compound & symmetry & system & functional & remark & result & experiment \\
\hline
ordered Ta$_{0.5}$Nb$_{0.5}$As$_{0.5}$P$_{0.5}$ & Cm & shear strain of +1.5% between the [100] and [010] directions & r2SCAN & - & theoretical E$_{gap}$ 0.00 eV & - \\
Au2Sn2Te3 & Cmce & - & BEEF-vdW & - & electronic density of states near the Fermi level (within about 0.4 eV) 0.218 states/eV per atom & - \\
Gd2Rh3Al & R-3m & - & PBEsol & - & electronic density of states near the Fermi level (within about 0.2 eV) 0.459 states/eV per atom; spin polarization ratio near the Fermi energy -0.76 %; largest single-site spin moment (m$_{max}$) 6.807 μB & - \\
HfRhAgSn & F-43m & - & HSE06 & - & volume 17.8 Å³/atom & - \\
Y$_9$Al$_3$SO$_2$ & P-3m1 & - & PBEsol & - & electronic density of states near the Fermi level (within about 0.4 eV) 0.593 states/eV per atom & - \\
Ta2NiSi2 & P4/mbm & - & HSE06 & doubtful: it includes the strain energy of another functional's geometry & enthalpy of formation -0.50 eV/atom & - \\
MnPdCo$_3$Ni$_3$ & Amm2 & - & PBEsol & - & calculated density 9.518 g/cc; mean nearest-neighbor separation 2.466 Å; a 3.558 Å; unit cell dimension b 6.978 Å; c-axis lattice parameter 7.226 Å; average Pd-site bond length (12 nearest neighbors) 2.522 Å & - \\
Ag$_5$Cu$_3$ & P2/m & (001) biaxial strain, ε = +0.8% & HISS & - & electronic density of states near the Fermi level (within about 0.2 eV) 0.240 states/eV per atom & - \\
Y$_6$Fe$_4$AgAu & I4/mmm & - & PBEsol+DMFT & - & maximum dynamically screened moment of a d shell in the paramagnetic state 1.165 μB; largest instantaneous d-electron local moment 2.026 μB; quasiparticle mass enhancement 2.146 & - \\
Au$_6$InSn & Cmmm & shear strain of +2.25% between the [100] and [010] directions & PBEsol & - & R(589 nm) 73.72 %; 589 nm refractive index 1.891; Im(ñ) at 589 nm 4.519; Im(ñ) at 193 nm 1.843 & - \\
MgIr$_2$Ga$_2$ & P4/mbm & at 3 GPa & r2SCAN & - & relative volume variation -1.571 % & - \\
URhSn & P-62m & - & LDA & - & electronic density of states near the Fermi level (within about 0.2 eV) 2.056 states/eV per atom; spin polarization ratio near the Fermi energy 87.92 %; largest single-site spin moment (m$_{max}$) 1.855 μB & ordered moment = 2.1 μB (for U, neutron scattering) \\
GeSc$_2$Te$_4$ & I-4m2 & - & PET-OMAD-S (machine-learned potential) & - & enthalpy of formation -0.82 eV/atom & - \\
Hg2Cd5S4Se3 & R3m & on the lattice of Hg2Zn5S4Se3 & HSE06 & - & theoretical E$_{gap}$ 1.15 eV & - \\
C$_{12}$H$_4$F$_4$Cl$_2$Se$_2$ & P-1 & - & DSH & - & theoretical E$_{gap}$ 3.99 eV & - \\
ordered CaCuCrTe$_{0.5}$S$_{2.5}$ & Pm & - & HSE06 & doubtful & electron effective mass 0.68 m_0 & - \\
Sr2Zn4GeSi3 & P-4m2 & - & PET-MAD-S 1.6 (machine-learned potential) & - & C$_{44}$ 35.57 GPa; Hill-averaged Poisson ratio 0.272; polycrystalline P-wave velocity 4.654 km s⁻¹; transverse wave speed c$_T$ in a polycrystalline solid 2.604 km s⁻¹; Debye temperature Θ$_D$ from the average sound velocity 321.6 K & - \\
NaHfPO$_5$ & C2/c & - & B1WC & - & theoretical lowest direct bandgap 6.230 eV & - \\
Ba$_2$PbSe$_4$ & I4/mmm & - & MACE-MPA-0 (machine-learned potential) & - & highest zone-center phonon frequency of the computed cell 185.1 1/cm & - \\
C$_6$H$_{16}$Al$_2$Cl$_4$N$_2$ & P-1 & uniaxial ε_[010] = +1%, ε$_⊥$ = 0 & rVV10 & - & strain-induced change in total energy 0.114 meV atom⁻¹; applied uniaxial stress (σ > 0 for tension) 0.280 GPa & - \\
AuBi & P6$_3$/mmc & - & HSE06 & doubtful & mean carrier speed at the Fermi energy 9.563 10⁵ m/s & - \\
TiNbRu3Al3 & Pmm2 & - & r2SCAN & - & a 3.173 Å; unit cell dimension b 4.277 Å; c-axis lattice parameter 8.714 Å; calculated density 7.370 g/cc; mean nearest-neighbor separation 2.574 Å & - \\
GeSb$_4$S$_7$ & P-3m1 & - & LDA & - & theoretical E$_{gap}$ 0.36 eV & - \\
LiSbO$_3$ & R-3c & - & r2SCAN & - & enthalpy of formation -1.82 eV/atom & - \\